Calculated properties

PET-OMAD-S (machine-learned potential) predicts that CdPbSeTe (P3m1) (remark: without LO-TO splitting) has a maximum zone-center phonon frequency (no LO-TO splitting) of 166 cm⁻¹.
r2SCAN+rVV10 gives tetragonal HfTi2Si2 (I4/mmm) (cell parameters taken from HfNi2Si2) an average DOS within approximately ±0.2 eV of the Fermi level of 0.566 states/eV per atom.
GGA-PBEsol gives tetragonal ZrAl3 (+1% equibiaxial strain in (001)) a strain perpendicular to the (001) plane of -0.442 %.
HSE06@PBE gives CdZnSn2O6 (R3) (-1% uniaxial strain along [11-20]) a computed minimum direct band gap of 3.015 eV.
MS2 predicts that tetragonal ordered CdSe0.5Te0.5 (P4/mmm) has an average DOS within approximately ±0.2 eV of the Fermi level of 0.310 states/eV per atom and an average v_F of 4.448 10⁵ m/s.
SevenNet-0 (machine-learned potential) predicts that orthorhombic TiWO5 (Amm2) has a cell volume per atom of 13 Å³/atom.
r²SCAN gives rhombohedral ZnSnO3 (R32) a cell volume per atom of 11 Å³/atom.
GGA-PBE gives tetragonal Sr2ZrVO6 (P4/mmm) (+1.5% equibiaxial strain in (001)) a magnetization M of 0.1 μ_B/atom.
SevenNet-l3i5+D3(BJ) (machine-learned potential) predicts that monoclinic Sc4GeO8 (C2/m) has a cell volume per atom of 12 Å³/atom.
GGA-PBE predicts that fluorite MgF2 (Fm-3m) has an electron effective mass of 0.49 m₀.
GGA-PBEsol predicts that orthorhombic HfTi3CN (Amm2) (-3% [100] uniaxial strain) has a cell length a of 3.025 angstrom, a b lattice parameter of 7.019 angstrom, a unit-cell edge length c of 7.344 angstrom, a D_calc of 7.415 g/cc, an average nearest-neighbor distance of 2.089 angstrom and a minimum distance from C to its nearest neighbors of 2.068 angstrom.
SCAN gives KAlHf2O6 (P4/mmm) (remark: doubtful: it includes the strain energy of another functional's geometry) an E_form of -2.7 eV per atom.
LDA predicts that tetragonal K2ZrMoS6 (P4/mmm) (P = 6 GPa) has a computed VBM–CBM gap of 0.0 eV.
GGA-PBE gives rhombohedral VCr2N3 (R32) (cell parameters taken from VW2N3) an average nearest-neighbor distance of 2.149 angstrom and an average distance from the Cr site to its 6 nearest neighbors of 2.159 angstrom.
In experiments on Si0.5Ge0.5 (alloy, amorphous), the optical gap is 1.45 eV (film, hydrogenated a-Si,Ge:H, about 50 at.% Ge, glow discharge, Tauc plot). RPBE gives monoclinic ordered Si0.5Ge0.5 (C2/c) a computed VBM–CBM gap of 0.6 eV.
r²SCAN predicts that monoclinic Tl2SrPbI6 (C2/m) (-4.5% equibiaxial strain in (001)) has a harmonic mean of the directional hole effective masses of 0.590 m₀, an E(ε) − E(0) of 17.89 meV atom⁻¹ and a mean biaxial stress (tension positive) of -1.573 GPa.
When unstrained GaSb (sphalerite, F-43m) is measured, the band gap is 0.68 eV (298 K). B3LYP predicts that zinc-blende GaSb (+3% strain along the [110] axis, no transverse cell relaxation) has a computed minimum direct band gap of 0.489 eV.
GGA-PBEsol gives HfTi3O8 (C222) (at 16 GPa) an electron effective mass of 0.55 m₀.
GGA-PBEsol predicts that BaSrZr2O6 (Amm2) (+3.6% biaxial strain in the (001) plane, other dimensions held) has an average nearest-neighbor distance of 2.234 angstrom, a minimum distance from Zr to its nearest neighbors of 2.086 angstrom and a maximum distance from Zr to its first-shell neighbors of 2.178 angstrom.
vdW-DF2 predicts that Sn4S3Se2Te3 (Pm) (-2.4% uniaxial strain along [010]) has an average DOS within approximately ±0.4 eV of the Fermi level of 0.325 states/eV per atom.
PBE+U predicts that trigonal Zn2NiO3 (P-3m1) has a maximum local spin moment of 1.772 μ_B.
AM05 predicts that PtNiGeSi (P21/m) (-1.5% uniaxial strain along [010]) has an average DOS within approximately ±0.2 eV of the Fermi level of 0.364 states/eV per atom, an E(ε) − E(0) of 0.780 meV atom⁻¹ and an axial stress under uniaxial loading (tensile positive) of -1.308 GPa.
In the lab, MnTe (Fm-3m) shows a volume of 26.73 Å³/atom (diffraction). GGA-PBEsol predicts that hexagonal MnTe (P6_3/mmc) has a cell volume per atom of 22 Å³/atom.
GGA-PBE gives a 2D slab of NiSe (+2% in-plane biaxial strain) an average DOS within approximately ±0.2 eV of the Fermi level of 1.238 states/eV per atom, an E(ε) − E(0) of 2.859 meV atom⁻¹ and an avg. in-plane σ_2D (tension > 0) of 0.752 N/m.